Calculated properties

InSb, (110) film, about 14 Å thick, with As for the outermost Sb | DFT (LDA) | electron affinity: 4.4 eV
triclinic S2Se4Sn3 in P-1, two-dimensional (2D) nanosheet, 1-layer slab | PBE+D3(BJ) | electron affinity: 5.2 eV
(010) orthorhombic Au2O3 surface in Fdd2, 12.8 Å thick film | DFT-r2SCAN | electron affinity: 6.3 eV
OZn, film with its surfaces parallel to the (110) planes, thickness: approx. 10 Å | HSE06@PBE | electron affinity: 4.8 eV
(11-20) trigonal AsGaInN surface in P3m1, 3.7 Å thick film | revPBE | electron affinity: 3.4 eV
hexagonal ordered AlSe0.5S0.5 in P6_3mc, two-dimensional (2D) nanosheet, 1-layer slab | HSE06@PBE (remark: doubtful) | electron affinity: 3.8 eV
GeMnP2Se6, neutral Se-site vacancy in a sheet, calculated in a cell of 30 atoms | DFT-PBE (remark: doubtful) | electron affinity: 4.6 eV
(110) sphalerite-type CdTe surface, 11.3 Å thick film | HSE06@PBE | electron affinity: 3.5 eV [measured: CdTe (F-43m): electron affinity = 4.28 eV]
(11-20) trigonal CdP2Sn surface in P3m1, 6.2 Å thick film | DFT-PBEsol | electron affinity: 5.1 eV [measured: CdP2Sn (chalcopyrite, I-42d): electron affinity = 4.41 eV]
(11-20) trigonal Cd2HgS2Se surface in P3m1, 8.4 Å thick film | PBE+D3 | electron affinity: 4.4 eV
W2Se3Te in C2/m, sheet, 2 layers | PBE+D3(BJ) | electron affinity: 3.4 eV
(11-20) trigonal ordered Ga0.5Al0.5P surface in P3m1, 5.8 Å thick film | DFT-PBEsol | electron affinity: 4.6 eV
(110) tetragonal Sb2SnZn surface in I-42d, 8.9 Å thick film | rev-vdW-DF2 | electron affinity: 4.4 eV
AlSb in F-43m, (110) surface, 17.4 Å film | DFT (LDA) | electron affinity: 4.4 eV [measured: electron affinity = 3.6 eV (single crystal, (110) face, 300 K)]
orthorhombic tridymite (O2Si) in C222_1, (110) facet, 13.2 Å thick film | DFT-PBE | electron affinity: 4.9 eV [measured: O2Si (amorphous): electron affinity = 0.9 eV (300 K, approximate)]
(010) orthorhombic AlAs3In2 surface in Imm2, 18.9 Å thick film | DFT (LDA) | electron affinity: 4.5 eV
monoclinic GeSe6Sn2 in C2/m, two-dimensional (2D) nanosheet, 1-layer slab | r²SCAN+D3(BJ) | electron affinity: 5.5 eV
(110) 3C-CSi surface in F-43m, 10.8 Å film with H-terminated surfaces | HSE06@PBE | electron affinity: 2.9 eV
(010) monoclinic ordered Sn0.5Ge0.5O2 surface in P2_1/c, 9.4 Å thick film | DFT-PBE | electron affinity: 6.4 eV
(11-20) trigonal Ca2ClSb surface in P3m1, 9.2 Å thick film | DFT-PBE | electron affinity: 2.7 eV
rhombohedral ordered In0.5Ga0.5S0.5Se0.5 in R3m, two-dimensional (2D) nanosheet, 1-layer slab | r²SCAN+D3(BJ) (remark: doubtful) | electron affinity: 4.3 eV
(11-20) trigonal LaO3Y surface in P3m1, 3.8 Å thick film | DFT-PBEsol | electron affinity: 1.5 eV
Ge5Si2C in P3m1, (11-20) surface, 3.8 Å film | DFT-PBE | electron affinity: 4.2 eV
BaSnF4 in P4/nmm, sheet, 1 layer | DFT (LDA) | electron affinity: 1.3 eV